{"compound": "InCuSi2P4", "space_group": "#82", "method": "DFT (r2SCAN)", "volume [Å³ per atom]": 19.5}
{"compound": "Al2Ga2MgO7", "space_group": "#11", "method": "DFT (r2SCAN)", "volume [Å³ per atom]": 10.1}
{"compound": "Cu3Sn2Si3P6", "space_group": "I-43m", "method": "r²SCAN+rVV10", "volume [Å³ per atom]": 17.8}
{"compound": "KCdP", "space_group": "P63/mmc", "method": "DFT (r2SCAN)", "volume [Å³ per atom]": 27.6}
{"compound": "MnTe2", "space_group": "#164", "method": "r²SCAN+rVV10", "volume [Å³ per atom]": 26.5, "lab value": "MnTe2 (Pa-3): volume 27.89 Å³/atom (diffraction)"}
{"compound": "Ru2Ag2O7", "space_group": "#227", "method": "r²SCAN+U", "volume [Å³ per atom]": 11.7}
{"compound": "InMgAs", "space_group": "#11", "method": "DFT (r2SCAN)", "volume [Å³ per atom]": 24.2}
{"compound": "TlVO3", "space_group": "Pma2", "method": "DFT (r2SCAN)", "volume [Å³ per atom]": 16.9}
{"compound": "GaCsTeSe", "space_group": "#15", "method": "DFT (r2SCAN)", "volume [Å³ per atom]": 36.7}
{"compound": "Sn3HgSbAs", "space_group": "#11", "method": "r²SCAN+rVV10", "volume [Å³ per atom]": 26.4}
{"compound": "PbW6Ta13", "space_group": "#139", "method": "DFT-PBEsol", "volume [Å³ per atom]": 17.5}
{"compound": "NaZnAs", "space_group": "P4/nmm", "method": "r²SCAN+rVV10", "volume [Å³ per atom]": 19.9}